Computed values

Compound & Symmetry & System & Theory & Volume [Å³/atom] & measured \\
\hline
Nb (niobium metal) & - & - & DFT (PBEsol) & 17.7 & volume 18.07 Å³/atom (diffraction) \\
HfGe$_{4}$SiN$_{8}$ & R3m & under biaxial strain of -0.8% in the (10$\bar{1}$0) plane & r2SCAN meta-GGA & 10.2 & - \\
InAg & P$\bar{6}$m2 & [11$\bar{2}$0] axis strained uniaxially by +0.75% & RPBE & 22.5 & - \\
TiTaMoAl & F-43m & - & DFT (PBEsol) & 16.0 & - \\
Cr$_{2}$Mo$_{4}$CN$_{5}$ & P3m1 & under biaxial strain of -3.6% in the (0001) plane & SevenNet-0 (machine-learned potential) & 9.3 & - \\
BiNbTe2 & #164 & - & PET-OMAD-S (machine-learned potential) & 26.5 & - \\
AlIn$_{5}$N$_{6}$ & R3 & under biaxial strain of -2.4% in the (0001) plane & PET-OMAD-S (machine-learned potential) & 14.1 & - \\
Pb2ZnS2Te & I4mm & at 3 GPa & DFT-LDA & 25.5 & - \\